First-principles data

optB86b-vdW run on MnCu2Al Heusler alloy in Fm-3m, No. 225, (110) slab, film 8.3 angstroms in thickness (remark: doubtful: it includes the strain energy of another functional's geometry) finished: specific surface energy = 1.83 J/m2
GGA-PBEsol run on Ca2SiTe2Se2 in Cmmm finished: volume per atom = 30.0 Å^3/atom
GGA-PBEsol run on rhombohedral Cr2Se3 in R-3, Co substituting for Cr (site 2 of 3), 25% Co finished: electronic DOS in a window of about ±0.4 eV centered on the Fermi energy = 0.570 states/eV per atom, electron spin polarization in an energy window around E_F = 41.13 %, net spin magnetization integrated over the cell = 9.027 Bohr magnetons, largest atomic spin magnetic moment = 2.777 Bohr magnetons
PET-MAD-S 1.6+D3(BJ) (machine-learned potential) run on Ba2Se3 in I41md, (110) surface, 6.4 Å film finished: specific surface energy = 0.61 J/m2
r2SCAN meta-GGA run on BaOsFeO6 in P312 finished: a = 5.103 Å, lattice parameter c = 5.648 Å
HSE06 hybrid DFT run on ZrTeS4, substitutional bromine impurity at the sulfur site (next to 2 Te and 1 Zr) in a sheet, 1 out of 48 (remark: doubtful: the cells may differ in a second way, such as a distortion that only some of them made, so their differences needn't come from the stated change) finished: IP = 4.79 eV
DFT-LDA run on barium zinc antimonide (BaZn2Sb2) in Pnma, No. 62, (010) slab, film 6.7 angstroms in thickness finished: CBM depth below vacuum = 3.37 eV
GGA-PBEsol run on strontium gold indium germanide (Sr3AuIn3Ge2) in P31m, No. 157, neutral indium antisite on the germanium site, 27-atom cell, μ_i = μ_i(pure element) finished: E_form = 0.66 eV
N12 run on PbGeTeO6 in P312, (11-20) surface, 7.7 Å film finished: CBM depth below vacuum = 4.53 eV
HSE06 hybrid DFT run on ordered CdS0.75Se0.25 in C2/m, No. 12, (010) slab, film 5.8 angstroms in thickness (remark: doubtful: it includes the strain energy of another functional's geometry) finished: specific surface energy = 0.76 J/m2
r2SCAN meta-GGA run on Cs2AgAuBr5Cl in Fmm2, No. 42 finished: formation energy = -1.22 eV/atom
HSE06 hybrid DFT run on Ce2N2Se in P-3m1, No. 164, (11-20) slab, film 3.9 angstroms in thickness finished: IP = 5.06 eV
HSE06+D3 run on HfZrS3Se in C2/m, No. 12, two-dimensional (2D) nanosheet, 1-layer-thick film finished: theoretical lowest direct band-gap energy E_dir = 1.676 eV
GGA-PBEsol run on Hf2Ta3V2C7 in R3m, P substituting for C (site 3 of 7), 14.3% P finished: electronic DOS in a window of about ±0.4 eV centered on the Fermi energy = 0.450 states/eV per atom
MS1 run on Hf6ZnSn2 intermetallic in P-62m, No. 189, (10-10) slab, film 19.8 angstroms in thickness finished: theoretical E_g = 0.00 eV
r2SCAN meta-GGA run on Sc3Zr intermetallic in P-6m2, No. 187, substitutional hafnium impurity at the zirconium site, 1 out of 9 finished: electronic DOS in a window of about ±0.4 eV centered on the Fermi energy = 1.514 states/eV per atom
HSE06 hybrid DFT run on BiNbO4 (bismuth orthoniobate) in P-1, No. 2, substitutional ruthenium impurity at the niobium site (site 1 of 2), 1 out of 4 finished: theoretical widest gap in the density of states around E_F = 1.990 eV, theoretical E_LUMO − E_HOMO = 1.990 eV, net spin magnetization integrated over the cell = 3 Bohr magnetons, largest atomic spin magnetic moment = 1.623 Bohr magnetons; vs lab value: BiNbO4 (P-1): optical gap = 3.36 eV (at an unstated temperature, by diffuse reflectance, on a polycrystal)
SevenNet-0 (machine-learned potential) run on Y5IrRhO12 in C2 finished: volume per atom = 13.5 Å^3/atom
r2SCAN meta-GGA run on Zr3TiNb3N8 in R-3m, neutral Zr vacancy, 30-atom cell finished: electronic DOS in a window of about ±0.4 eV centered on the Fermi energy = 0.263 states/eV per atom
GGA-PBEsol run on 2H-molybdenum(IV) telluride, substitutional hafnium impurity at the molybdenum site, 1 out of 8 finished: theoretical widest gap in the density of states around E_F = 0.296 eV; vs lab value: undoped MoTe2 (2H, P63/mmc): band gap = 1.0 eV
r2SCAN meta-GGA run on 211 MAX phase Nb2AlC, substitutional lanthanum impurity at the niobium site, 1 out of 16 finished: substitution energy = 3.11 eV
GGA-PBEsol run on Nb3Ru4Ga intermetallic in R-3m, No. 166, neutral niobium antisite on the gallium site, simulation box of 32 atoms finished: electronic DOS in a window of about ±0.4 eV centered on the Fermi energy = 0.821 states/eV per atom
optB88-vdW run on SrPt3 intermetallic in R-3m, No. 166 finished: electronic DOS in a window of about ±0.4 eV centered on the Fermi energy = 0.589 states/eV per atom
HSE06 hybrid DFT run on AgIBr2 in C2/m, No. 12 finished: theoretical widest gap in the density of states around E_F = 1.392 eV, theoretical E_LUMO − E_HOMO = 1.392 eV
PET-OMAD-S (machine-learned potential) run on Y4Zn3Ga in R-3m, neutral Y vacancy (next to 3 Ga and 5 Zn), 32-atom cell, from the pure elements finished: E_form = 2.24 eV
r2SCAN meta-GGA run on Bi3O4I in P4/mmm, No. 123 finished: volume per atom = 19.3 Å^3/atom
GGA-PBEsol run on Nb6MnRh intermetallic in Pm-3, No. 200, neutral rhodium-site vacancy, 32-atom cell, μ_i = μ_i(pure element) finished: E_form = 4.73 eV
r2SCAN+SOC run on potassium gold bromide (K2AuBr4) in P4/mmm, No. 123, neutral bromine antisite on the gold site, simulation box of 28 atoms finished: electronic DOS in a window of about ±0.4 eV centered on the Fermi energy = 0.315 states/eV per atom
r2SCAN meta-GGA run on hafnium molybdenum germanide (Hf2MoGe2) in P4/mbm, No. 127 finished: electronic DOS in a window of about ±0.4 eV centered on the Fermi energy = 0.301 states/eV per atom
GGA-PBEsol run on In4TaNb3O16 in C2 finished: volume per atom = 12.1 Å^3/atom
HSE06 hybrid DFT run on TiIrZn2 intermetallic in F-43m, No. 216, (110) slab, film 6.5 angstroms in thickness (remark: doubtful: the cell's symmetry or starting geometry may have kept it from a lower structure) finished: vacuum work function = 4.51 eV
GGA-PBEsol run on Cu2CrSiSe4 in Fmm2, No. 42 finished: electronic DOS in a window of about ±0.4 eV centered on the Fermi energy = 0.323 states/eV per atom, electron spin polarization in an energy window around E_F = 98.46 %, largest atomic spin magnetic moment = 3.558 Bohr magnetons